Computed values

We ran HSE on a random alloy of Ga1.25Y0.75O3 (space group C2/m) (remark: The cell didn't keep the structure that is given, since its atoms moved up to 1.2 Å from their sites, so its values are those of a distorted form) and found that its calculated E_g is 4.05 eV. Experiment gives undoped Ga1.25Y0.75O3 (Ia-3d) an optical gap of 5.5 eV (295 K, absorption onset).

We ran HSE on a random alloy of CuGaTeS (space group No. 122) and found that its calculated E_g is 1.29 eV.

When a random alloy of Ba3V1.5As0.5O8 (space group R-3m) is calculated with HSE, the calculated E_g is 5.47 eV.

When a random alloy of Ge0.976Hf0.024O2 (space group P42/mnm) is calculated with HSE, the calculated E_g is 3.74 eV.

We ran HSE on a random alloy of YTi0.75Mn0.25O3 (space group No. 62) and found that its calculated E_g is 1.67 eV.

We ran HSE on a random alloy of Cu2CdSiSe2S2 (space group No. 31) and found that its calculated E_g is 1.92 eV.

When a random alloy of Gd1.75Y0.25WO6 (space group No. 19) is calculated with HSE, the calculated E_g is 4.95 eV.

When a random alloy of Gd0.125Y0.875VO3 (space group No. 62) is calculated with HSE, the calculated E_g is 2.40 eV.

When a random alloy of Lu0.875Y0.125VO3 (space group No. 62) is calculated with HSE, the calculated E_g is 2.46 eV.

We ran HSE on a random alloy of Ni0.75Sn0.25O (space group No. 1) (remark: The cell didn't keep the structure that is given, since its atoms moved up to 2.6 Å from their sites and it was strained by 18%, so its values are those of a distorted form) and found that its calculated E_g is 1.31 eV.

We ran r²SCAN+rVV10 on YBiSe3 (space group R3m) and found that its calculated E_g is 1.35 eV.

We ran HSE on a random alloy of Ge1.111Si1.889N4 (space group P63/m) and found that its calculated E_g is 5.16 eV.

We ran HSE on a random alloy of BaMo0.35W0.65O4 (space group I41/a) and found that its calculated E_g is 5.72 eV.

We ran HSE on a random alloy of Hf0.625Nb0.375O2 (space group No. 14) and found that its calculated E_g is 1.36 eV.

We ran r²SCAN+rVV10 on Co1 Cr1 Te4 (space group No. 10) and found that its calculated E_g is 0.00 eV.

We ran HSE on a random alloy of Bi1.875As0.125S3 (space group No. 62) and found that its calculated E_g is 1.99 eV.

We ran HSE on a random alloy of YTi0.875Al0.125O3 (space group No. 62) and found that its calculated E_g is 2.20 eV.

We ran HSE on a random alloy of Sr3Si0.75Ge0.25O (space group No. 62) and found that its calculated E_g is 0.69 eV.

When ordered InAs0.25P0.75 (space group No. 38) is calculated with r²SCAN+rVV10, the calculated E_g is 0.77 eV.

When a random alloy of BeTe0.969S0.031 (space group No. 216) is calculated with HSE, the calculated E_g is 2.69 eV.

When a random alloy of NiZnP2O7 (space group No. 12) is calculated with HSE, the calculated E_g is 5.25 eV.

When a random alloy of Bi0.5Sb1.5S3 (space group Pnma) is calculated with HSE, the calculated E_g is 1.92 eV.

When TlCu2TeCl8 (space group P-1) is calculated with r²SCAN+rVV10, the calculated E_g is 0.20 eV.

When Al1 O4 V2 (space group No. 141) is calculated with r²SCAN, the calculated E_g is 0.00 eV.